{"compound": "FeCo5Al4", "space_group": "P4/mmm", "method": "DFT (r2SCAN)", "average volume per atom [A^3/atom]": 11.4}
{"compound": "Ga24SnSi5O48", "space_group": "P2/m", "method": "r2SCANh", "average volume per atom [A^3/atom]": 10.5}
{"compound": "Sc6Ga2O", "space_group": "P2_1/c", "method": "DFT (r2SCAN)", "average volume per atom [A^3/atom]": 19.1}
{"compound": "CaMn4O8", "space_group": "P2_1/c", "method": "DFT (r2SCAN)", "average volume per atom [A^3/atom]": 10.8}
{"compound": "CaV2O6", "space_group": "C2/m", "method": "DFT (r2SCAN)", "average volume per atom [A^3/atom]": 14.2}
{"compound": "Hf2Zr2Co2In5", "space_group": "P2/m", "method": "DFT (r2SCAN)", "average volume per atom [A^3/atom]": 20.1}
{"compound": "CsTbZnSe3", "space_group": "Cmcm", "method": "r2SCAN+rVV10", "average volume per atom [A^3/atom]": 29.8, "measured": "volume = 29.93 Å³/atom (153 K, diffraction)"}
{"compound": "BaTaO2N", "space_group": "P4/mmm", "method": "r2SCAN+rVV10", "average volume per atom [A^3/atom]": 13.7}
{"compound": "RhPd2", "space_group": "I4/mmm", "method": "DFT (PBEsol)", "average volume per atom [A^3/atom]": 14.2}
{"compound": "α-CdSO4", "space_group": "Pmn2_1", "method": "DFT (r2SCAN)", "average volume per atom [A^3/atom]": 12.2, "measured": "volume = 12.12 Å³/atom (diffraction)"}
{"compound": "CrB-type ThRu", "method": "DFT (r2SCAN)", "average volume per atom [A^3/atom]": 22.3}
{"compound": "NiIn31S32", "space_group": "Cm", "method": "DFT (r2SCAN)", "average volume per atom [A^3/atom]": 24.4}
{"compound": "PmCl3", "space_group": "P6_3/mmc", "method": "r2SCAN+rVV10", "average volume per atom [A^3/atom]": 32.4}
{"compound": "Sr11Sb10", "space_group": "Immm", "method": "DFT (r2SCAN)", "average volume per atom [A^3/atom]": 34.6, "measured": "Sr11Sb10 (I4/mmm): volume = 33.36 Å³/atom (130 K, diffraction)"}
{"compound": "Bi24OsTe23Se24", "space_group": "Cm", "method": "r2SCAN+rVV10", "average volume per atom [A^3/atom]": 31.8}
{"compound": "Sr2IrAl", "space_group": "Amm2", "method": "DFT (r2SCAN)", "average volume per atom [A^3/atom]": 29.3}
{"compound": "Mo8Zn56N", "space_group": "F-43m", "system": "ISPIN = 1", "method": "DFT (r2SCAN)", "average volume per atom [A^3/atom]": 14.2}
{"compound": "CuAl5", "space_group": "P4/mmm", "method": "r2SCAN+rVV10", "average volume per atom [A^3/atom]": 15.0}
{"compound": "SrBe3O4", "space_group": "P-62c", "method": "DFT (r2SCAN)", "average volume per atom [A^3/atom]": 10.2, "measured": "volume = 10.21 Å³/atom (diffraction)"}
{"compound": "La2WN3", "space_group": "C2/m", "method": "DFT (r2SCAN)", "average volume per atom [A^3/atom]": 15.6}
{"compound": "Sr4Ir6O19", "space_group": "I23", "method": "DFT (PBEsol)", "average volume per atom [A^3/atom]": 13.6}
{"compound": "Hg7In32MoSe24", "space_group": "P1", "method": "r2SCAN+rVV10", "average volume per atom [A^3/atom]": 27.6}
{"compound": "TiMo5", "space_group": "C2/m", "method": "DFT (r2SCAN)", "average volume per atom [A^3/atom]": 15.6}
{"compound": "Li4Sn3S8", "space_group": "R-3m", "method": "DFT (r2SCAN)", "average volume per atom [A^3/atom]": 20.3}